Experiment gives PbZrO3 (Pbam) a volume of 14.25 Å³/atom (300 K, diffraction). r2SCAN+rVV10 predicts that PbZrO3 (P4mm) has a volume per atom of 14 Å^3/atom. DFT-PBEsol predicts that Mg₃Zn₂Cd₃Se₈ (Pm) (on the lattice of Mg3Zn2Cd3S8) has an electron band mass of 0.10 m0. DFT-PBE predicts that Ru₃Rh₂Al₅ (P4/mmm) (-1% biaxial strain in the (100) plane) (remark: doubtful: it includes the strain energy of another functional's geometry) has a strain energy Es of 10.38 meV per atom. In experiments on TiH2 (phase not stated), the bulk modulus is 142 GPa. PET-MAD-S 1.6 (machine-learned potential) gives δ-titanium hydride (Fm-3m) (remark: doubtful: the cell is unstable against strain in DFT) a bulk modulus B of 116 GPa. Measurements on MnB2 (P6/mmm) find an ordered moment of 2.6 μB (for Mn, 77 K). DFT (r2SCAN) gives manganese diboride (MnB₂) (P6/mmm) (remark: not the ground state) a DOS near EF (about ±0.2 eV) of 0.409 states/eV per atom, an average electron speed at the Fermi level of 3.302 10⁵ m/s, a near-EF spin polarization of 50.83 % and a highest spin moment of any atom of 2.973 Bohr magnetons. SevenNet-l3i5 (machine-learned potential) predicts that Ru₄SiPd (P-6m2) (remark: without LO-TO splitting) has a highest optical phonon frequency at Γ of 259 cm⁻¹. DFT (LDA) predicts that Al₂AsN (P4/mmm) (-4.5% uniaxial strain along [100]) has a volume per atom of 13 Å^3/atom. DFT-PBE predicts that CrCdSTe (P3m1) (on the lattice of CrMnSTe) has a computed energy band gap of 0.0 eV.